DFT results

| formula | symmetry | functional | calculated band gap [eV] | experimental value |
|---|---|---|---|---|
| NiZrSe2 | P3m1 | HSE06 | 0.45 | - |
| O3-NaRhO<sub>2</sub> | - | HSE06 | 3.22 | band gap 1.8 eV (298 K, UV-vis diffuse reflectance) |